crystal	space group	case	theory	theoretical band gap [eV]	measured
NbW4	C2/m	-	PBEsol	0.00	-
AlInO3	P63/mmc, no. 194	lattice parameters set to InGaO3 values	PBEsol	1.85	-
Sb2S3	Pnma, no. 62	-	LAK	1.53	band gap = 1.7 eV (orthorhombic stibnite, single crystal, optical absorption)
Sn2SSe	Pmm2, no. 25	-0.5% uniaxial deformation along [010]	r2SCAN+rVV10	0.00	-